SnZn4GeO8 in C2/m, no. 12
functional: hybrid DFT (HSE06)
average distance between Ge and its 4 nearest neighbours: 1.772 angstrom
average distance between Sn and its 4 nearest neighbours: 1.957 angstrom

Cs3ClI2 in P-3m1, no. 164
functional: MACE-MPA-0 (machine-learned potential)
remark: without LO-TO splitting
top zone-centre optical mode: 100 cm-1

TiCu2Li2S4 in I-42m, no. 121
functional: HISS
remark: without LO-TO splitting
top zone-centre optical mode: 469 cm-1

PbPtLi2Sr in I4mm, no. 107
functional: DFT (r2SCAN)
minimum optical phonon frequency ω_min at the Γ point (imaginary modes negative): 63.20 cm-1

SiN2 in Pa-3, no. 205, biaxially strained by +1.2% in the (001) plane
functional: hybrid DFT (HSE06)
computed minimum vertical band gap: 7.194 eV

Cd2BaCs2Se4 in C2/m, no. 12, under uniaxial strain of +3.6% in the [100] direction
functional: DFT (PBEsol)
remark: without LO-TO splitting
top zone-centre optical mode: 191 cm-1

Lu2NSeF in C2/m
functional: PET-MAD-S 1.6 (machine-learned potential)
Voigt–Reuss–Hill shear modulus: 43.94 GPa
Young's modulus E in the Hill approximation: 111.2 GPa
highest Γ-point phonon frequency of the simulation cell: 642.1 cm-1
ν (Hill average): 0.266
longitudinal wave velocity of the polycrystalline aggregate: 3.952 km s⁻¹
vt (polycrystal): 2.233 km s⁻¹

Ta2Se in P4/nmm, no. 129, +2.4% axial strain along [100] at fixed cross-section
functional: DFT (r2SCAN)
computed band gap: 0.00 eV
lab value: unstrained Ta2Se (P4/nmm): band gap 0 eV (a metal, no gap)

LaPbSbO6 in P312
functional: SCAN
volume per atom: 14.9 Å³/atom

Pt in Fm-3m, +2% uniaxial strain along [111]
functional: DFT (PBEsol)
basal-plane resistivity due to electron-phonon scattering at 300 K: 7.772 μΩ-cm
phonon-limited resistivity along the c axis at 300 K: 8.799 μΩ-cm
e-ph coupling constant: 0.555
conduction-electron mean free path at 300 K: 5.830 nm
lab value: unstrained Pt (Fm-3m): resistivity 10 μΩ cm (293 K, wire), resistivity 11 μΩ cm (bulk), electron–phonon coupling constant 0.6 (empirical, from tunnelling, Tc and specific heat)

C3BrN in P2_1/m, no. 11, P = 1 GPa
functional: rVV10
computed band gap: 3.09 eV

AlB2-type TiB2 in P6/mmm
functional: DFT (PBEsol)
average DOS within approximately ±0.4 eV of the Fermi level: 0.138 states/eV per atom
isotropically averaged Drude plasma energy: 3.587 eV
in-plane Drude plasma frequency: 3.694 eV
product of resistivity and electron mean free path, averaged over directions: 22.94 10⁻¹⁶ Ω m²
product of resistivity and electron mean free path in the ab plane: 21.07 10⁻¹⁶ Ω m²
c-axis resistivity–mean free path product: 27.89 10⁻¹⁶ Ω m²

Zn2Ni3Mo in P4/mmm, no. 123
functional: hybrid DFT (HSE06)
average DOS within approximately ±0.2 eV of the Fermi level: 0.415 states/eV per atom

Ga3Al2AsSb4 in R3m, -2.4% uniaxial strain along [0001]
functional: DFT (r2SCAN)
lattice constant a: 4.312 angstrom
c lattice constant: 51.27 angstrom
ρ_calc: 4.978 g/cm³
mean nearest-neighbour (NN) spacing: 2.586 angstrom
shortest As nearest-neighbour distance: 2.432 angstrom
longest As–neighbour distance in the first coordination sphere: 2.579 angstrom

SrBaNF in R3m, no. 160
functional: DFT (r2SCAN)
computed band gap: 2.24 eV

SnNi3 in I4/mmm, no. 139, (110) plane strained biaxially by -3%, remaining dimensions unchanged
functional: DFT (r2SCAN)
average DOS within approximately ±0.2 eV of the Fermi level: 0.550 states/eV per atom
mean Fermi speed: 4.557 10⁵ m/s
total energy per atom referenced to zero strain: 32.47 meV per atom
average of the two in-plane principal stresses (tension taken as positive): -14.93 GPa